TiTaIrNi5 (#25), -1.5% biaxial strain in the (010) plane
functional: DFT-r2SCAN
remark: doubtful: the average over energy may be far from the value at the Fermi level itself, and can even change the other way
density of states within about 0.2 eV of the Fermi level: 0.299 states/eV per atom

In2Li2SrP2 (#166)
functional: DFT-r2SCAN
density of states within about 0.2 eV of the Fermi level: 0.146 states/eV per atom

BaCu2SnGe (I4mm), +1.2% biaxial strain in the (001) plane
functional: optB88-vdW
density of states within about 0.2 eV of the Fermi level: 0.407 states/eV per atom

Ti3VMoC5 (#8)
functional: DFT-PBEsol
density of states within about 0.2 eV of the Fermi level: 0.329 states/eV per atom

Mn2Pt5Co (#156), +3% biaxial strain in the (0001) plane, other dimensions held
functional: DFT-r2SCAN
density of states within about 0.2 eV of the Fermi level: 0.690 states/eV per atom
spin polarisation near the Fermi level: 0.13 %
largest spin moment on one atom: 4.050 μB

LaIrSbO6 (#149)
functional: PBEsol+SOC
density of states within about 0.2 eV of the Fermi level: 0.503 states/eV per atom
largest spin moment on one atom: 0.119 μB
largest orbital moment on one atom, in size: 0.148 μB

NbW2S5Te (Cm)
functional: rev-vdW-DF2
density of states within about 0.2 eV of the Fermi level: 0.394 states/eV per atom

HfWB2 (#38)
functional: DFT-r2SCAN
density of states within about 0.2 eV of the Fermi level: 0.158 states/eV per atom

V2Cr2Al5 (#71), +2% biaxial strain in the (001) plane
functional: DFT-r2SCAN
density of states within about 0.2 eV of the Fermi level: 0.567 states/eV per atom
spin polarisation near the Fermi level: -39.44 %
largest spin moment on one atom: 3.304 μB
energy relative to the unstrained cell: 12.35 meV/atom
mean in-plane stress, positive in tension: 4.202 GPa

Cu2ZnGaTe4 (#82)
functional: DFT-r2SCAN
density of states within about 0.2 eV of the Fermi level: 0.441 states/eV per atom

Mn3Sn (#225)
functional: AM05
remark: not the ground state
density of states within about 0.2 eV of the Fermi level: 1.345 states/eV per atom
mean Fermi velocity: 2.339 10⁵ m/s
spin polarisation near the Fermi level: -54.51 %
largest spin moment on one atom: 3.234 μB
experimental value: Mn3Sn (P63/mmc): ordered moment = 2.54 μB (single crystal, for Mn, single-crystal neutron diffraction at 300 K)

NaBa2PtO6 (P4/mmm)
functional: v2-sregTM
density of states within about 0.2 eV of the Fermi level: 1.232 states/eV per atom

Nb6Cr2Sn (Imm2), +1.5% biaxial strain in the (001) plane
functional: DFT-PBEsol
density of states within about 0.2 eV of the Fermi level: 1.046 states/eV per atom
energy relative to the unstrained cell: 5.625 meV/atom
mean in-plane stress, positive in tension: 3.847 GPa

Mo8Cr (#139), +1% biaxial strain in the (001) plane
functional: DFT-PBEsol
density of states within about 0.2 eV of the Fermi level: 0.645 states/eV per atom
energy relative to the unstrained cell: 5.401 meV/atom
mean in-plane stress, positive in tension: 5.536 GPa

TiPdGe (#189), +2.4% uniaxial strain along [0001]
functional: r²SCAN+SOC
density of states within about 0.2 eV of the Fermi level: 0.538 states/eV per atom
energy relative to the unstrained cell: 3.434 meV/atom
uniaxial stress, positive in tension: 2.724 GPa

luzonite Cu3AsS4, at 1.5 GPa
functional: DFT (LDA)
density of states within about 0.2 eV of the Fermi level: 0.108 states/eV per atom

Au6In (#148), at 5 GPa
functional: DFT-PBEsol
density of states within about 0.2 eV of the Fermi level: 0.312 states/eV per atom

Mo5Pd (#65)
functional: WC
density of states within about 0.2 eV of the Fermi level: 0.920 states/eV per atom

UCuSn (#194), +3% biaxial strain in the (0001) plane
functional: DFT-PBEsol
density of states within about 0.2 eV of the Fermi level: 1.302 states/eV per atom
spin polarisation near the Fermi level: 39.39 %
largest spin moment on one atom: 2.076 μB
energy relative to the unstrained cell: 19.15 meV/atom
mean in-plane stress, positive in tension: 5.182 GPa

Ti2Pt3Ni3 (#47), -0.5% uniaxial strain along [010]
functional: DFT-r2SCAN
remark: doubtful: the average over energy may be far from the value at the Fermi level itself, and can even change the other way
density of states within about 0.2 eV of the Fermi level: 0.298 states/eV per atom

VPd3 (#194)
functional: DFT-r2SCAN
density of states within about 0.2 eV of the Fermi level: 0.682 states/eV per atom
spin polarisation near the Fermi level: 61.91 %
shear modulus (Hill average): 62.15 GPa
Young's modulus (Hill average): 166.8 GPa
elastic constant C11: 267.3 GPa
elastic constant C12: 125.6 GPa
experimental value: VPd3 (I4/mmm): shear modulus = 75.5 GPa (ultrasonic sound velocities at 10 MHz)

BaCoCu2 (#166)
functional: DFT (LDA)
density of states within about 0.2 eV of the Fermi level: 1.278 states/eV per atom
mean Fermi velocity: 1.848 10⁵ m/s
spin polarisation near the Fermi level: -58.36 %
largest spin moment on one atom: 1.159 μB

BaCo2As2 (I4/mmm)
functional: DFT-r2SCAN
density of states within about 0.2 eV of the Fermi level: 0.936 states/eV per atom

TiIrCuAl5 (#156)
functional: DFT-PBEsol
density of states within about 0.2 eV of the Fermi level: 0.453 states/eV per atom

β-W-type Nb3In
functional: DFT (LDA)
density of states within about 0.2 eV of the Fermi level: 1.619 states/eV per atom

URuGa5 (#123)
functional: PBEsol+SOC
remark: not the ground state
density of states within about 0.2 eV of the Fermi level: 0.914 states/eV per atom
largest spin moment on one atom: 0.845 μB
largest orbital moment on one atom, in size: 0.919 μB

ReFe2Al (F-43m)
functional: DFT-r2SCAN
density of states within about 0.2 eV of the Fermi level: 0.950 states/eV per atom
mean Fermi velocity: 2.758 10⁵ m/s
spin polarisation near the Fermi level: 16.10 %
shear modulus (Hill average): 59.89 GPa
Young's modulus (Hill average): 162.7 GPa
elastic constant C11: 218.8 GPa

WMo (#35), +3% biaxial strain in the (001) plane
functional: r²SCAN+rVV10
density of states within about 0.2 eV of the Fermi level: 0.498 states/eV per atom

ZrTiN2 (C2/m), -4.5% uniaxial strain along [100], other dimensions held
functional: DFT-PBEsol
density of states within about 0.2 eV of the Fermi level: 0.359 states/eV per atom
energy relative to the unstrained cell: 33.55 meV/atom
uniaxial stress, positive in tension: -22.80 GPa

Be5Fe (#216)
functional: WC
density of states within about 0.2 eV of the Fermi level: 0.536 states/eV per atom
spin polarisation near the Fermi level: -55.93 %
largest spin moment on one atom: 1.313 μB

Ir3Co4Ru (Cm)
functional: HSEsol
density of states within about 0.2 eV of the Fermi level: 0.514 states/eV per atom
spin polarisation near the Fermi level: 9.30 %
largest spin moment on one atom: 2.215 μB

face-centered cubic Ir
functional: optB88-vdW
density of states within about 0.2 eV of the Fermi level: 0.981 states/eV per atom
mean Fermi velocity: 7.550 10⁵ m/s